| Formula | Space group | System | Method | Result | experiment |
|---|---|---|---|---|---|
| SnSSe | P3m1 | P3m1 order with 10% unlike pairs | HSEsol | computed E_gap 1.2 eV | SnSSe (alloy, P-3m1): band gap = 1.59 eV (nanostructure, diffuse reflectance) |
| Zn4Ga7Al | Amm2, No. 38 | - | PET-OMat-S (machine-learned potential) | E_form 0.0 eV per atom | - |
| GaAl3PAs3 | R3m, No. 160 | -1% equibiaxial strain in (0001) | PET-MAD-S 1.6 (machine-learned potential) | elastic strain energy 2.184 meV/atom; avg. in-plane stress (+ = tension) -1.618 GPa | - |
| K4ZnP2 | R-3m | +4.5% shear strain between [0001] and [1-100] | DFT-r2SCAN | computed E_gap 1.3 eV | - |
| Sr2MoNbO6 | P4/mmm, No. 123 | - | DFT-PBE | computed E_gap 0.0 eV | - |
| FeCoB2 | I-4m2, No. 119 | - | PET-OMat-S (machine-learned potential) | elastic tensor component C44 168.3 GPa; isotropic Poisson ratio (VRH) 0.269; longitudinal acoustic velocity (polycrystalline average) 8.045 km/s; transverse elastic wave velocity in the polycrystal 4.520 km/s; Debye temperature (elastic) 751.8 K | - |
| cubic BaZrO3 | Pm-3m | on the lattice of PbZrO3 | DFT-PBEsol | mean nearest-neighbour distance 2.243 Å; mean Ba-site bond distance (CN = 12) 2.930 Å | - |
| gamma-TiH | P4_2/mmc, No. 131 | at a pressure of 7.5 GPa | DFT (LDA) | average volume per atom 9 A^3/atom | - |